First-principles data

| Crystal | Space group | Functional | Remark | Result | measured |
|---|---|---|---|---|---|
| Ni6O7 | R-3, rhombohedral | DFT-r2SCAN | the magnetic order is undecided | largest atomic moment 1.58 μB; magnetisation 0.19 T; size of the spin polarisation at Fermi level 93 %; lead of parallel spins over the best other order -42 meV per magnetic atom | - |
| Cu5Li2Si4O14 | P-1, triclinic | r²SCAN+U | - | largest atomic moment 0.73 μB; magnetisation 0.00 T; lead of parallel spins over the best other order -6 meV per magnetic atom | - |
| W3Sn4FeCu24S32 | I-42m, tetragonal | DFT-r2SCAN | - | largest atomic moment 3.22 μB; magnetisation 0.02 T; size of the spin polarisation at Fermi level 71 %; lead of parallel spins over the best other order 9 meV per magnetic atom | - |
| InGd3O6 | Ia-3, cubic | DFT-r2SCAN | - | largest atomic moment 6.85 μB; magnetisation 0.00 T; lead of parallel spins over the best other order -5 meV per magnetic atom | - |
| Sr16HgCo7Te8O48 | P-1 | r²SCAN+U | the magnetic order is undecided | largest atomic moment 2.62 μB; magnetisation 0.03 T; lead of parallel spins over the best other order -11 meV per magnetic atom | - |
| cobalt sulfate | Cmcm, orthorhombic | DFT-r2SCAN | - | largest atomic moment 2.56 μB; magnetisation 0.00 T; lead of parallel spins over the best other order -12.3 meV per magnetic atom | ordered moment 3.3 μB (α, for Co, 4.2 K) |
| Mo8Ga7CoO32 | Fmm2, orthorhombic | r²SCAN+U | the magnetic order is undecided | largest atomic moment 0.55 μB; magnetisation 0.05 T; lead of parallel spins over the best other order -7 meV per magnetic atom | - |
| Ruddlesden-Popper Fe2Sr3O7 | - | DFT-r2SCAN | the magnetic order is undecided | largest atomic moment 3.16 μB; magnetisation 0.00 T; size of the spin polarisation at Fermi level 0.00 %; lead of parallel spins over the best other order -1 meV per magnetic atom | ordered moment 3.58 μB (for Fe, give or take 0.11, the in-plane moment of an elliptical helix, smaller along c, at 10 K, by neutron diffraction, on a single crystal) |
| Hg3AgCl8 | P-1, triclinic | r²SCAN+rVV10 | - | largest atomic moment 0.37 μB; magnetisation 0.00 T; lead of parallel spins over the best other order -14 meV per magnetic atom | - |
| Al4FeTh | Cmcm, orthorhombic | DFT-r2SCAN | - | largest atomic moment 1.69 μB; magnetisation 0.00 T; size of the spin polarisation at Fermi level 0.00 %; lead of parallel spins over the best other order -39 meV per magnetic atom | - |
| orthorhombic neodymium orthoferrite | - | DFT-HSE06 | 4f moments left out | largest atomic moment 3.98 μB; magnetisation 0.00 T; lead of parallel spins over the best other order -205 meV per magnetic atom | ordered moment 4.6 μB (orthorhombic perovskite, for Fe, neutron diffraction), saturation magnetisation 0.0062 T (orthoferrite, weak net moment) |
| ReCa3O6 | P21/c, monoclinic | DFT-r2SCAN | the magnetic order is undecided | largest atomic moment 0.41 μB; magnetisation 0.00 T; lead of parallel spins over the best other order -1 meV per magnetic atom | - |
| IrFeO4 | I41md, tetragonal | r²SCAN+rVV10 | - | largest atomic moment 3.61 μB; magnetisation 0.00 T; lead of parallel spins over the best other order -6 meV per magnetic atom | - |
| Ni3Pt7 | C2/m | DFT-r2SCAN | - | largest atomic moment 1.06 μB; magnetisation 0.40 T; size of the spin polarisation at Fermi level 30 %; lead of parallel spins over the best other order 27 meV per magnetic atom | - |
| Ta16FeZn7N32 | P1, triclinic | DFT-r2SCAN | the magnetic order is undecided | largest atomic moment 3.45 μB; magnetisation 0.07 T; lead of parallel spins over the best other order -1 meV per magnetic atom | - |
| lithium chromium titanate | Imma, orthorhombic | DFT-r2SCAN | - | largest atomic moment 2.36 μB; magnetisation 0.00 T; lead of parallel spins over the best other order -35 meV per magnetic atom | - |
| Mg3CuO4 | I4/mcm, tetragonal | DFT-r2SCAN | - | largest atomic moment 0.55 μB; magnetisation 0.00 T; lead of parallel spins over the best other order -61 meV per magnetic atom | - |
| NiBi8Ge7Se20 | P3m1, trigonal | r²SCAN+rVV10 | the magnetic order is undecided | largest atomic moment 1.39 μB; magnetisation 0.03 T; lead of parallel spins over the best other order -1 meV per magnetic atom | - |
| molybdenum sesquisulfide | P21/m, monoclinic | r²SCAN+rVV10 | the magnetic order is undecided | largest atomic moment 0.10 μB; magnetisation 0.02 T; size of the spin polarisation at Fermi level 31 %; lead of parallel spins over the best other order 3 meV per magnetic atom | - |
| Nb7CoLi24O32 | Cm, monoclinic | HSEsol | the magnetic order is undecided | largest atomic moment 1.54 μB; magnetisation 0.04 T | - |
| Fe5Mn5Si6 | Amm2, orthorhombic | DFT-r2SCAN | - | largest atomic moment 3.23 μB; magnetisation 1.48 T; size of the spin polarisation at Fermi level 45 %; lead of parallel spins over the best other order 20 meV per magnetic atom | - |
| PbRb3F6 | P21/c, monoclinic | DFT-HSE06 | the magnetic order is undecided | largest atomic moment 0.19 μB; magnetisation 0.00 T; lead of parallel spins over the best other order 0.0 meV per magnetic atom | - |
| ReSn4Hg3Ag8Se16 | P1, triclinic | r²SCAN+rVV10 | the magnetic order is undecided | largest atomic moment 0.46 μB; magnetisation 0.01 T; lead of parallel spins over the best other order -1 meV per magnetic atom | - |
| Cu2Ge3O8 | C2/m, monoclinic | r²SCAN+rVV10 | - | largest atomic moment 0.70 μB; magnetisation 0.00 T; lead of parallel spins over the best other order -5 meV per magnetic atom | - |
| Ni21Ca2B6 | Fm-3m, cubic | DFT-r2SCAN | the magnetic order is undecided | largest atomic moment 0.59 μB; magnetisation 0.00 T; size of the spin polarisation at Fermi level 0.00 %; lead of parallel spins over the best other order -1 meV per magnetic atom | - |
| Fe47AlGe16 | I4/mmm | DFT-r2SCAN | - | largest atomic moment 2.75 μB; magnetisation 1.81 T; size of the spin polarisation at Fermi level 1 %; lead of parallel spins over the best other order 69 meV per magnetic atom | - |
| Lu2V2O7 | C2/m | r²SCAN+rVV10 | the magnetic order is undecided | largest atomic moment 0.77 μB; magnetisation 0.15 T; lead of parallel spins over the best other order 0.0 meV per magnetic atom | Lu2V2O7 (Fd-3m): ordered moment 0.97 μB (powder, for V, 5 K, SQUID saturation moment per V); Lu2V2O7 (pyrochlore, Fd-3m): saturation moment per atom 0.169 μB (4.2 K) |
| Rh8Sr7NaTe8O48 | C2, monoclinic | DFT-r2SCAN | the magnetic order is undecided | largest atomic moment 0.58 μB; magnetisation 0.10 T; lead of parallel spins over the best other order 1 meV per magnetic atom | - |
| V2MnO5 | Cmcm, orthorhombic | r²SCAN+U | - | largest atomic moment 3.94 μB; magnetisation 0.00 T; lead of parallel spins over the best other order -12 meV per magnetic atom | - |
| Zn2Ni3SbO8 | C2/m | DFT-HSE06 | - | largest atomic moment 1.69 μB; magnetisation 0.00 T; lead of parallel spins over the best other order -3 meV per magnetic atom | - |
| Ti2Si2O7 | C2/m, monoclinic | DFT-HSE06 | - | largest atomic moment 0.71 μB; magnetisation 0.00 T; lead of parallel spins over the best other order -6 meV per magnetic atom | - |
| Na4CoO3 | Cc | r²SCAN+rVV10 | - | largest atomic moment 2.30 μB; magnetisation 0.00 T; lead of parallel spins over the best other order -6 meV per magnetic atom | - |